crystal & space group & system & method & mean atomic volume [Å³ per atom] & measured \\
\hline
stannite-type Cu$_{2}$HgSiTe$_{4}$ & - & - & r²SCAN+rVV10 & 27.5 & - \\
chromium dioxide (CrO$_{2}$) & #122 & - & r²SCAN+U & 16.7 & CrO2 (P42/mnm): volume 9.50 Å³/atom (diffraction) \\
LiNi$_{2}$FeO$_{4}$ & #65 & - & r²SCAN+U & 9.1 & - \\
TlTaS$_{3}$ & #36 & nonmagnetic calculation & DFT-r2SCAN & 27.7 & TlTaS3 (Pnma): volume 22.97 Å³/atom (diffraction) \\
MnV$_{4}$O$_{5}$ & #11 & - & r²SCAN+U & 10.2 & - \\
Rb2TlIn2 & I4/mmm & - & r²SCAN+rVV10 & 36.9 & - \\
Li$_{3}$H(NH$_{2}$)$_{2}$ & #5 & - & DFT-HSE06 & 8.4 & - \\
Cs$_{4}$IBr$_{3}$ & #221 & - & rev-vdW-DF2 & 49.9 & - \\